DFT results

In experiments on bulk SnTe (rock salt, Fm-3m), the band gap is 0.18 eV. With DFT-r2SCAN, we obtain for the (110) surface of rock-salt SnTe (Fm-3m) (6.8 Å film) a calculated band gap of 0.00 eV.
With PBE0@PBE, we obtain for Cd2Zn2Se3S (Fmm2) a calculated band gap of 2.37 eV.
Calculations on cadmium at a substitutional site in 3C-metallic silver (1 of 27 replaced) with PET-OMat-S (machine-learned potential) yield a substitution energy E_sub of -0.28 eV.
Calculations on a phosphorus dopant on a carbon site (site 4 of 4) in MoSi3C4 (P3m1) (1 of 16 replaced) with rSCAN (remark: doubtful: it includes the strain energy of another functional's geometry) yield a substitution energy E_sub of 1.50 eV.
With DFT-PBE, we obtain for NbRu2Al (P4/mmm) a bulk elastic modulus of 222 GPa.
With DFT-PBEsol, we obtain for CdZnAsI (R3m) a ΔEf of -0.23 eV/atom.
Calculations on the (110) surface of B2 RuAl (Pm-3m) (12.7 Å film) with DFT-PBE yield a γ_surf of 2.27 J m-2.
Calculations on a neutral vacancy on the indium sublattice (site 1 of 4) in In2AlP2Sb (P3m1) (36-atom host supercell) with DFT-PBE (remark: doubtful: the moment doesn't fit the electron count, so bands are partly filled on this k-mesh) yield a calculated E_gap (HOMO-LUMO) of 0.000 eV.
Calculations on a neutral vacancy on the sulfur sublattice (site 4 of 4) in W3MoS4Te4 (Pm) (relative to the pure elements, supercell of 24 atoms) with r2SCAN+D3(BJ) yield a defect formation enthalpy ΔHf of 2.69 eV.
With PET-OMAD-S (machine-learned potential), we obtain for ordered Sc0.5In0.5N (P4/mmm) an isotropic shear modulus μ (Hill approximation) of 116.4 GPa, an E_VRH of 287.8 GPa, a ΔH_mix relative to InN (Fm-3m) and ScN (Fm-3m) of 81.27 meV/atom, a Poisson's ratio (Voigt–Reuss–Hill average) of 0.236, an isotropic aggregate VP of 7.177 km s⁻¹ and a polycrystalline transverse sound velocity of 4.218 km s⁻¹.
With DFT-PBEsol, we obtain for Sr5Sb3O12 (P-1) a ΔEf of -2.32 eV/atom.
Calculations on the (110) surface of LiTiO2 (P4/mmm) (8.4 Å film) with DFT-PBE yield an electron work function of 2.52 eV.
Calculations on Mn3Ir(10-10) surface (P63/mmc) (slab thickness = 13.3 Å) with DFT-PBEsol (remark: doubtful) yield a mean nearest-neighbour distance of 2.392 Å, a geometric slab thickness excluding atomic radii of 11.67 Å and a shortest interatomic distance of 2.315 Å.
Measurements on BN (hexagonal (layered), P63/mmc) find a smallest direct gap of 6.42 eV (film, 300 K, photocurrent excitation spectroscopy). Calculations on an ultrathin sheet of r-boron nitride (R3m) (1-layer slab) with HSE06@PBE yield a calculated direct gap Eg,dir of 6.115 eV.
Calculations on Zn substituting for In (site 3 of 4) in In5Sc3N8 (Cmm2) (10% Zn) with DFT (LDA) yield a calculated widest band gap in the vicinity of the Fermi level of 0.885 eV and a calculated E_gap (HOMO-LUMO) of 0.000 eV.
With DFT-PBE, we obtain for CdInGaO4 (Imma) an avg. distance from Ga to its 6 NNs of 2.057 Å.
Calculations on Ta2NbC3 (Immm) with PET-OMAD-S (machine-learned potential) yield a ΔEf of -0.67 eV/atom.
With DFT-PBE, we obtain for the (001) surface of CoPtSi2 (P21) (9.4 Å film) an electron work function of 5.05 eV.
Calculations on ordered AlSb0.75As0.25 (P-43m) with DFT-PBEsol yield a ΔEf of -0.17 eV/atom.
Calculations on LaTh3Zn2(110) surface (Fmm2) (slab thickness = 9.7 Å) with DFT-PBEsol yield a calculated band gap of 0.00 eV.
With DFT-PBE, we obtain for MoPH(11-20) surface (P-6m2) (slab thickness = 6.1 Å) an electron work function of 4.58 eV.
With DFT-r2SCAN, we obtain for europium(II) titanate (EuTiO3) (I4/mcm) a maximum local spin moment of 6.412 μ_B.
With DFT-PBE, we obtain for the (110) surface of Ta2CuAl (Pmmm) (7.0 Å film) a mean nearest-neighbour distance of 2.771 Å, a geometric slab thickness excluding atomic radii of 4.970 Å and a shortest interatomic distance of 2.750 Å.
Calculations on TiWSi4(110) surface (F222) (slab thickness = 6.1 Å) with rev-vdW-DF2 yield an electron work function of 4.51 eV.